Simulation summary

Within WC, PbGeSi<sub>4</sub>N<sub>8</sub> (R3m) (remark: doubtful: it includes the strain energy of another functional's geometry) is found to have an E<sub>f</sub> of -0.40 eV per atom. Within DFT (r2SCAN), cubic PbRbI<sub>3</sub> is found to have a cell volume per atom of 50.8 Å³ per atom. CrCuTe2 (P4/mmm) was studied in PET-OMat-S (machine-learned potential) (remark: without LO-TO splitting), where its highest phonon wavenumber at q = 0 (without LO–TO splitting) equals 169 cm^-1. Co<sub>5</sub>Gd (P6/mmm) (-4.5% axial strain along [0001] at fixed cross-section) was studied in WC, where its density of states within about 0.2 eV of the Fermi energy equals 1.700 states/eV per atom, its spin polarization P close to the Fermi level equals -70.92 % and its largest atomic spin magnetic moment equals 6.778 μB. Within DFT-LDA, cubic ZrPbO<sub>3</sub> (Pm-3m) is found to have a lowest q = 0 optical phonon frequency ν<sub>opt</sub> (minus sign if imaginary) of -149.6 cm^-1. hcp Pd (P63/mmc) (+4.5% shear strain between [1-100] and [0001]) was studied in DFT (r2SCAN), where its density of states within about 0.2 eV of the Fermi energy equals 2.193 states/eV per atom, its ⟨v<sub>F</sub>⟩ equals 2.368 10⁵ m/s, its elastic strain energy equals 2.717 meV per atom and its shear stress component equals 1.196 GPa. Within DFT (PBEsol), V<sub>2</sub>Ti<sub>3</sub>CN<sub>4</sub> (R3m) (at 3 gigapascals) is found to have a cell volume per atom of 9.0 Å³ per atom. Within DFT (PBEsol), LiNaAsPN<sub>4</sub> (I-4) (uniaxial strain ∥ [001]: -0.75%) (remark: doubtful) is found to have a directionally averaged hole effective mass (harmonic mean) of 1.341 m_e. Within vdW-DF-cx, GaIn<sub>3</sub>Se<sub>6</sub> (R3) is found to have a cell volume per atom of 25.3 Å³ per atom. Pb2TeS (R-3m) (on the lattice of In2TeS) was studied in LDA (VWN) (remark: doubtful: the gap is so narrow that the bands may be crossed or inverted), where its computed E<sub>g</sub> (direct) equals 0.057 eV. Within DFT (PBEsol), BiGaFe<sub>3</sub>Mn<sub>3</sub> (P-6m2) (uniaxial strain ∥ [0001]: -3%) is found to have a magnetic moment of 1.41 Bohr magnetons per atom. Within B3LYP, SnSi2Ge3 (P3m1) (-0.5% uniaxial strain along [0001]) is found to have a computed E<sub>g</sub> (direct) of 1.030 eV. MoTiTe4 (P4/mmm) (+1.5% biaxial strain in the (001) plane, other dimensions held) was studied in SevenNet-0 (machine-learned potential), where its elastic strain energy equals 7.152 meV per atom and its mean in-plane stress (negative in compression) equals 2.876 GPa. WTi3O8 (Cm) (-0.8% biaxial strain in the (001) plane) was studied in MACE-MPA-0 (machine-learned potential), where its cell volume per atom equals 12.2 Å³ per atom. WCu (P4/mmm) was studied in PW91, where its density of states within about 0.2 eV of the Fermi energy equals 0.772 states/eV per atom and its ⟨v<sub>F</sub>⟩ equals 5.088 10⁵ m/s. 2H-SnS<sub>2</sub> (P-3m1) was studied in PET-OMAD-S+D3(BJ) (machine-learned potential), where its cell volume per atom equals 21.0 Å³ per atom. Within DFT (PBEsol), InGaZnO4 (R3m) (-3% uniaxial strain along [0001]) is found to have a cell parameter a of 3.353 Å, a c of 25.02 Å, a ρ of 6.421 g/cm3, an avg. NN distance r<sub>NN</sub> of 1.970 Å, a minimum first-shell coordination distance d<sub>min</sub> of In of 2.184 Å and a distance from In to its farthest first-shell neighbor of 2.196 Å. As measured, InGaZnO4 (amorphous) has a density of 5.9 g/cm³ (film, X-ray reflectivity). alpha-GeTe (R3m) was studied in DFT (PBE), where its directionally averaged hole effective mass (harmonic mean) equals 0.192 m_e, its isotropic shear modulus μ (Hill approximation) equals 24.55 GPa, its Young's modulus (Voigt–Reuss–Hill average) equals 59.06 GPa, its elastic stiffness c11 equals 88.94 GPa and its elastic stiffness c12 equals 17.42 GPa. As measured, it has a hole mass of 0.3 m_e (2e+20 carriers per cm³, density-of-states), a shear modulus of 23.4 GPa (ultrasonic pulse-echo time of flight) and a Young's modulus of 58.5 GPa (rhombohedral, ceramic, 300 K, derived from ultrasonic sound velocities). Within hybrid DFT (HSE06), rock-salt NaF (Fm-3m) is found to have a computed band gap of 8.66 eV. In the lab, NaF (Fm-3m) shows a band gap of 11.0 eV. Al2ScInN4 (I-4m2) was studied in DFT (r2SCAN), where its E<sub>f</sub> equals -1.12 eV per atom. WVO<sub>5</sub> (Amm2) was studied in DFT (PBEsol), where its E<sub>f</sub> equals -2.21 eV per atom. Within vdW-DF-cx, Ru<sub>2</sub>SrBaO<sub>6</sub> (Amm2) (uniaxial strain ∥ [001]: +1%) is found to have a density of states within about 0.2 eV of the Fermi energy of 0.671 states/eV per atom, an elastic strain energy of 0.663 meV per atom and a uniaxial stress (+ tensile, − compressive) of 1.562 GPa. natrite (Na<sub>2</sub>CO<sub>3</sub>) (+0.75% isotropic strain within the (001) plane) was studied in PBEsol+D3(BJ) (remark: doubtful), where its directionally averaged hole effective mass (harmonic mean) equals 2.995 m_e. 1T-SnSSe was studied in hybrid DFT (HSE06), where its computed E<sub>g</sub> (direct) equals 1.847 eV. Within DFT (PBEsol), FePtNi2 (Pmm2) (+1.5% uniaxial strain along [100], other dimensions held) is found to have a density of states within about 0.4 eV of the Fermi energy of 0.949 states/eV per atom, a spin polarization P close to the Fermi level of -53.54 %, a largest atomic spin magnetic moment of 3.054 μB, an elastic strain energy of 2.498 meV per atom and a uniaxial stress (+ tensile, − compressive) of 4.787 GPa. Within DFT (PBE), Zn<sub>2</sub>CdTe<sub>3</sub> (P3m1) (uniaxial strain ∥ [1-100]: +1%) (remark: doubtful) is found to have an average ε<sub>∞</sub> of 9.198 and a static refractive index n(0) averaged over directions of 3.033. Within DFT (PBEsol), Au<sub>3</sub>Co (Pm-3m) (remark: not the ground state) is found to have a magnetic moment of 0.40 Bohr magnetons per atom. Within GW (G0W0 from PBE), B2NP (R3m) is found to have a computed E<sub>g</sub> (direct) of 2.386 eV. Within SevenNet-0 (machine-learned potential), Zn3P2 (Pn-3m) is found to have an E<sub>f</sub> of -0.05 eV per atom. As measured, Zn3P2 (P42/nmc) has a formation enthalpy of -160 kJ/mol, or -0.33 eV/atom (298 K, thermochemical tables). Within DFT (PBE), hcp Mo (remark: doubtful) is found to have a ⟨v<sub>F</sub>⟩ of 5.028 10⁵ m/s. Zn<sub>5</sub>S<sub>4</sub>Se (R3m) (uniaxial strain ∥ [1-100]: -0.5%) was studied in PET-OMat-S (machine-learned potential), where its cell volume per atom equals 20.8 Å³ per atom. Within DFT (PBE), Cd2HgS3 (P3m1) (remark: doubtful: it includes the strain energy of another functional's geometry) is found to have an E<sub>f</sub> of -0.45 eV per atom.